Computed values

| formula | space group | system | functional | calculated energy gap [eV] | experiment |
|---|---|---|---|---|---|
| ordered Sn0.5Si2Ge1.5C | Cm, No. 8 | +2% (001) biaxial strain | PBE+D3 | 0.00 | - |
| TaMnZn | Ama2, No. 40 | - | GGA-PBE | 0.00 | - |
| GeBi2Te4 | I-4m2, No. 119 | - | RPBE | 0.00 | GeBi2Te4 (R-3m): band gap = 0.23 eV |
| CdZn2S3 | P3m1, No. 156 | +0.8% (0001) biaxial strain | HSE06@PBE | 2.52 | - |
| 1T-HfSe2 | P-3m1 | - | GW (G0W0 from PBEsol) | 0.84 | band gap = 1.1 eV |
| InBr (indium monobromide) | Cmcm, No. 63 | under an applied pressure of 4.5 GPa | TASK | 1.08 | InBr (Cmcm) at ambient pressure: band gap = 2.13 eV (single crystal, 2 K, wavelength-modulated absorption) |
| ordered Ta0.25Nb0.75SSe | P3m1, No. 156 | - | PBE+D3(BJ) | 0.00 | - |
| Hf2TiC3 | P-3m1, No. 164 | -0.75% (0001) biaxial strain | GGA-PBE | 0.00 | - |